Ti4Ta2Sn3C4(0001) slab [R3m] / r²SCAN / E_ads of CO (r2SCAN): -0.24 eV
NaAgCl2(10-14) slab [R-3m] / r²SCAN / ionization potential (IP): 5.93 eV
PdCu8Sn3 [Cmcm] / r²SCAN / ΔE_f: -0.04 eV atom⁻¹
SiC [Pbca] / r²SCAN / shear elastic modulus: 163 GPa / E: 389 GPa [measured: SiC (phase not stated): shear modulus = 165 GPa, Young's modulus = 470 GPa (platelets)]
Sr19In2Sn19O40 [P1] / HSE06+D3 / volume: 18.9 Å³/atom
Ag5Al25Se2S38 [C2] / HSE06 / calculated E_gap: 2.15 eV
RbRa27In24OSe19 [Cm] / r²SCAN / ΔE_f: -1.44 eV atom⁻¹
TlSbO3 [P-31c] / r2SCAN+rVV10 / volume: 17.2 Å³/atom [measured: TlSbO3 (P6322): volume = 17.40 Å³/atom (diffraction)]
NaMgAl2SbTe3 [Cm] / r2SCAN+rVV10 / magnetic moment per atom: 0.00 μ_B/atom
FeTiN2 [R-3m] / r²SCAN / volume: 9.5 Å³/atom
AgScSi2O6 [C2/c] / HSE06 / calculated minimum direct energy gap: 4.82 eV / calculated band gap with SOC: 4.68 eV / crystallographic density D_x: 4.30 g/cm³ / energy relative to the most stable decomposition products: 12 meV/atom
Bi2WO6 [P2_12_12_1] / r²SCAN / calculated E_gap: 2.65 eV
spinel ZnFe2O4 / HSE06 / calculated minimum direct energy gap: 2.93 eV / crystallographic density D_x: 5.32 g/cm³ / energy relative to the most stable decomposition products: -4 meV/atom [measured: smallest direct gap = 2.3 eV (spinel, optical), density = 5.33 g/cm³ (293 K)]
ordered K0.5Na0.5LaVO4 [P2_1/m] / r²SCAN / volume: 14.9 Å³/atom
NaTmZrSe4 [P2/c] / r2SCAN+rVV10 / bulk modulus B_0: 34 GPa
NdMgGa2 [I41/amd], (112) surface / r²SCAN / work function: 3.85 eV
FeZr3Ru2Te3 [Imm2] / r2SCAN+rVV10 / magnetic moment per atom: 0.00 μ_B/atom
Ca2Ir3Ge5 [C2/c] / r²SCAN / crystallographic density D_x: 9.37 g/cm³ / cohesive energy of the solid: 5.14 eV atom⁻¹ / DOS at the Fermi level: 0.263 per eV per atom
Si5As6O25 [R3] / r²SCAN / r2SCAN electronic dielectric constant: 2.76
BaHf(BO3)2 [R-3c] / HSE06 / calculated minimum direct energy gap: 6.59 eV
W6TeBr3Cl7 [R32] / HSE06 / calculated E_gap: 3.20 eV
SrPtO3 [Pnma] / r²SCAN / particle elongation (Gibbs–Wulff construction): 1.01 / degree of flatness of the equilibrium particle shape: 1.27 / percentage of total facet area from the dominant form in the equilibrium morphology: 30 % / mean surface energy of the equilibrium morphology: 1.25 J m-2 / E_f of a 5 nm nanoparticle: -1.602 eV atom⁻¹ / Wadell sphericity of the Wulff polyhedron: 0.92
ScRu4Ga4(0 0 1) slab [I4mm] / r²SCAN / γ_surf: 1.33 J m-2
Cd(OH)Cl [P63mc] / r2SCAN+rVV10 / energy relative to the most stable decomposition products: -36 meV/atom
MoO3 [Pmc2_1] / r²SCAN (remark: no self-trapped carrier was found) / energy gain on self-trapping of an excess electron: 0.00 eV
SnGeO3 [P-31m] / r²SCAN / crystallographic density D_x: 3.81 g/cm³ / cohesive energy of the solid: 4.79 eV atom⁻¹
Cu16In8Al7ReS32 [P-4] / r2SCANh / calculated E_gap: 1.28 eV
Fe15Rh8B6 [Fm-3m] / r²SCAN / ΔE_f: -0.21 eV atom⁻¹
NaGaO2 [Pnma] / DD-RSH-CAM with spin-orbit coupling / calculated E_gap: 5.98 eV
α-NaFeO2 [R-3m] / PBE0 / maximum local moment m_max: 4.06 μB / saturation magnetisation μ_0M_s: 1.38 T [measured: saturation moment per atom = 1.25 μB (in a saturating field, pulsed-field magnetization to 25 T); NaFeO2 (β, Pna21): ordered moment = 4.2 μB (for Fe, 290 K)]
InSn2Se2Br(0 0 1) slab [P2_1/m] / r2SCAN+rVV10 / ionization potential (IP): 4.42 eV
LiBaGa3N4 [P4_2/m] / an estimate of Ce³⁺'s light (r2SCAN+U ΔSCF and a learned potential's force constants, scaled to measurement) / estimated E_em (Ce³⁺, 5d→4f): 2.10 eV